Computed values

We ran DFT-HSE06 on PtAuO2 (P2/m) and found that its calculated band gap E<sub>g</sub> is 0.00 eV.
When AlGa4NP4 (R3m) (-1.5% biaxial strain in the (0001) plane) is calculated with DFT (LDA) (remark: doubtful: the gap is so narrow that the bands may be crossed or inverted), the calculated band gap E<sub>g</sub> is 0.09 eV.
When Sb<sub>4</sub>SSe<sub>3</sub>Te<sub>2</sub> (#160) (-3% biaxial strain in the (0001) plane) is calculated with sX-LDA, the calculated band gap E<sub>g</sub> is 0.48 eV.
When SnSe (P63/mmc) is calculated with DFT-r2SCAN, the calculated band gap E<sub>g</sub> is 0.00 eV. In experiments on SnSe (orthorhombic Pnma layered), the band gap is 0.94 eV (powder, 300 K, diffuse reflectance).
We ran PBEsol+SOC on the manganese iron zinc carbide Mn<sub>2</sub>FeZnC (#123) and found that its calculated band gap E<sub>g</sub> is 0.00 eV.
When rutile (titanium dioxide) is calculated with GW (G0W0 from PBEsol), the calculated band gap E<sub>g</sub> is 3.25 eV. Measurements on it find a band gap of 3.1 eV (rutile, bulk).
We ran HISS on Y<sub>2</sub>La<sub>4</sub>C<sub>3</sub>Se<sub>3</sub> (#12) and found that its calculated band gap E<sub>g</sub> is 0.67 eV.
We ran DFT-HSE06 on zinc aluminate spinel (#227) (+1% uniaxial strain along [110]) and found that its calculated band gap E<sub>g</sub> is 5.87 eV.